Zr2VN [P63/mmc]
functional: r2SCAN
calculated band gap: 0.0 eV

rhombohedral silver chromium disulfide [No. 160]
functional: r2SCAN
lowest optical phonon at the zone centre (negative if imaginary): 31.00 cm⁻¹

zinc-blende indium antimonide [No. 216], -1.5% (001) biaxial strain
functional: r2SCAN
lowest optical phonon at the zone centre (negative if imaginary): 177.2 cm⁻¹

LaIr3Si2 [P6/mmm]
functional: rVV10
remark: doubtful
density of states within about 0.2 eV of the Fermi level: 0.316 states/eV per atom

tetragonal GeBi₂Se₂Te₂ [No. 119]
functional: optB86b-vdW
volume: 31 Å³ per atom

BaTiS2H2 [Pmm2]
functional: PBEsol
calculated band gap: 0.6 eV

orthorhombic WMo₂Si₆ [No. 21], -1.5% (010) biaxial strain
functional: PBEsol
volume: 13 Å³ per atom

monoclinic NbMoCu₃Al₃ [No. 6], sheared by +4.5% between the [100] and [010] axes
functional: SCAN
density of states within about 0.4 eV of the Fermi level: 0.514 states/eV per atom

hexagonal Sc₂In [No. 194]
functional: PBEsol
density of states within about 0.2 eV of the Fermi level: 1.356 states/eV per atom

monoclinic Fe₃Ni₃Se₈ [No. 12], -3% (001) biaxial strain
functional: LDA
longest distance from Se to its first shell of neighbours: 2.450 Å
strain normal to the (001) plane: 2.546 %

rhombohedral GeBiSbTe₄ [No. 160], +1% (0001) biaxial strain
functional: PBEsol
remark: doubtful
density of states within about 0.2 eV of the Fermi level: 0.222 states/eV per atom

wurtzite GaN [P63mc]
functional: PET-MAD-S 1.6+D3(BJ) (machine-learned potential)
remark: without LO-TO splitting
highest zone-center phonon: 691 cm⁻¹
expt.: highest zone-centre phonon = 692 cm⁻¹ (300 K, inelastic x-ray scattering)